DFT results

Task: estimate the hybrid DFT (HSE06) result for scheelite-type RbReO₄.
Answer: calculated bandgap energy 5.82 eV

Task: estimate the the Bethe-Salpeter equation (on r2SCAN's bands) result for wolframite-type ZnMoO₄.
Answer: S1 exciton binding energy (BSE) 0.398 eV, first bright exciton energy above S1 0.000 meV, total oscillator strength f_tot of the first bright exciton 0.51 per nm³, oscillator strength of the first bright exciton along its strongest polarization direction 1.5 per nm³ and singlet–triplet energy gap ΔEST 105.3 meV

Task: estimate the DFT (r2SCAN) result for cubic TaH₂ [Fm-3m, #225].
Answer: frequency of the highest optical mode at q = 0 neglecting LO–TO splitting 1312 cm⁻¹, lowest optical phonon frequency 1056 cm⁻¹ and vibrational frequency of hydrogen moving in phase with its own copies 1188 cm⁻¹

Task: estimate the hybrid DFT (HSE06) result for orthorhombic Na₂UO₄ [Pbam, #55].
Answer: calculated direct band gap 3.87 eV

Task: estimate the r2SCAN+rVV10 result for triclinic BaBr₃ [P-1, #2].
Answer: calculated direct band gap 2.06 eV

Task: estimate the DFT (r2SCAN) result for tetragonal SrGa₂Se₄ [I422, #97].
Answer: magnetization M 0.00 μ_B/atom

Q: What does r2SCANh give for orthorhombic RbCuTiTe₃ [Pnna, #52]?
A: The magnetization M is 0.00 μ_B/atom.

Q: What does hybrid DFT (HSE06) give for tetragonal Sr₂ZnWO₆ [I4/m, #87]?
A: The V/N is 12.5 Å³/atom.
Experimentally, Sr2ZnWO6 (Fm-3m) has a volume of 12.59 Å³/atom (diffraction).

Q: What does r2SCAN+U give for Li3Ni4FeO8 [I4/mmm] (remark: the magnetic order is undecided)?
A: The magnetization M is 0.44 μ_B/atom.

Q: What does DFT-PBEsol give for cubic TaRu₃C [Pm-3m, #221] (wavelength: 633, thickness: 10)?
A: The b* is -4, the chroma C* is 5, the solar absorption efficiency of a flat surface is 43 %, the visible light transmittance of a film 10 nm thick is 9 %, the bandwidth of hyperbolic dispersion is 0.00 eV and the polarization contrast in reflectance at 633 nm is 0 points.

Q: What does r2SCAN+rVV10 give for K3P11 [R32]?
A: The magnetization M is 0.00 μ_B/atom.

Task: estimate the hybrid DFT (HSE06) result for trigonal Hg₂HfCl₆ [P312, #149].
Answer: calculated bandgap energy 2.90 eV

Task: estimate the Boltzmann transport at a constant relaxation time (r2SCAN's bands fitted to HSE06's, with spin-orbit coupling) result for hexagonal PbTe [P6₃/mmc, #194] (temperature: 600, bands: hse06, doping: 20).
Answer: Seebeck coefficient at 600 K and an electron concentration of 10²⁰ cm⁻³ in the constant relaxation time approximation -127 uV/K, electron conductivity effective mass m*c (n = 10²⁰ cm⁻³, T = 600 K) 0.22 mₑ, complexity factor Nv*K* at an electron doping level of 10²⁰ cm⁻³ and T = 600 K 4.4, peak thermoelectric power factor (PF) for electrons at 600 K with a constant relaxation time of 10 fs 29.9 μW/(cm K²), maximum n-type power factor along the best axis at 600 K (τ = 10 fs) 31.8 μW/(cm K²) and best-to-worst-axis S²σ ratio at 600 K, at the electron concentration that maximises the best-axis S²σ 1.2

Q: What does r2SCAN+U give for RbLi2FeF6 [R-3]?
A: The V/N is 13.5 Å³/atom.

Task: estimate the DFT (r2SCAN) result for Pd2BiTe [P-6m2].
Answer: V/N 22.2 Å³/atom

Task: estimate the hybrid DFT (HSE06) result for tetragonal CsLiTe [P4/nmm, #129].
Answer: magnetization M 0.00 μ_B/atom

Q: What does DFT-PBEsol give for rhombohedral LiMoO₃ [R3c, #161] (wavelength: 633, thickness: 10)?
A: The minimum ħω_p over polarizations is 4.46 eV, the intermediate-to-maximum principal plasma frequency ratio is 0.88, the width of the transparency window above the lowest plasmon is 1.02 eV, the optical reflectivity at a wavelength of 633 nm is 22 %, the plasmonic quality factor −ε1/ε2 at 633 nm is 0.07 and the color coordinate L* is 35.

Q: What does DFT (r2SCAN) give for cubic Mn₂TiGa [Fm-3m, #225]?
A: The V/N is 14.2 Å³/atom.

Task: estimate the r2SCAN+rVV10 result for tetragonal LuAgTe₂ [P-42₁m, #113].
Answer: ρ 7.96 g cm⁻³, energy above the convex hull of competing phases 5 meV/atom and cohesion energy 4.19 eV per atom
In the lab, LuAgTe2 (trigonal, CuScS2 type, P3m1) shows a density of 8.06 g/cm³ (X-ray).

Task: estimate the r2SCAN+rVV10 result for orthorhombic SrHg₆Te [Cmcm, #63] (wavelength: 633, thickness: 10).
Answer: minimum ħω_p over polarizations 0.74 eV, optical reflectivity at a wavelength of 633 nm 47 %, plasmonic quality factor −ε1/ε2 at 633 nm 0.00, color coordinate L* 78, a* (+ red, − green) -3 and b* -6

Q: What does DFT-PBEsol give for tetragonal SrInN [P4/nmm, #129]?
A: The majority-minus-minority spin polarisation of the current is 0.0 % and the ħω_p,max − ħω_p,min is 2.56 eV.

Q: What does DFT (r2SCAN) give for rhombohedral LiCN₂H [R3, #146]?
A: The V/N is 9.5 Å³/atom.

Task: estimate the DFT (r2SCAN) result for orthorhombic HfZrN [Cmmm, #65].
Answer: ρ 9.99 g cm⁻³, energy above the convex hull of competing phases 10 meV/atom and DOS at EF 0.41 per eV per atom

Task: estimate the hybrid DFT (HSE06) result for orthorhombic Ca₄AsCl₅ [Cmmm, #65].
Answer: calculated bandgap energy 2.80 eV

Q: What does DFT (r2SCAN) give for tetragonal LiAu₈ [I4/mmm, #139]?
A: The magnetization M is 0.00 μ_B/atom.

Q: What does r2SCAN+rVV10 give for monoclinic PbPdSi(P₂O₇)₂ [P2₁/m, #11]?
A: The largest Brillouin scattering figure of merit n⁷p²/ρv is 329 10⁻⁹ m² s/kg, the pressure coefficient of the mean refractive index is 10.88 10⁻³ per GPa, the stress-optical constant C_max is 5.84 per TPa and the maximum M2 (longitudinal acoustic mode) is 9.81 10⁻¹⁵ s³/kg.

Task: estimate the DFT-PBEsol result for SmBiV2O8 [I-4m2].
Answer: ρ 5.80 g cm⁻³

Task: estimate the DFT (r2SCAN) result for SrCuScS3 [Cmcm].
Answer: V/N 20.1 Å³/atom

Task: estimate the r2SCAN+rVV10 result for Ba2Mn2Sb2O [P63/mmc].
Answer: E_form -1.40 eV per atom

Q: What does r2SCAN+rVV10 give for orthorhombic Ba₂SrBiN [Amm2, #38]?
A: The V/N is 31.8 Å³/atom.

Task: estimate the phonons alone in r2SCAN, at 300 K result for tetragonal LaPd₂Si₂ [I4/mmm, #139].
Answer: electron λ_mfp (300 K, r2SCAN) 7.6 nm

Task: estimate the r2SCAN+D4 result for ZrRhBi [F-43m].
Answer: magnetization M 0.00 μ_B/atom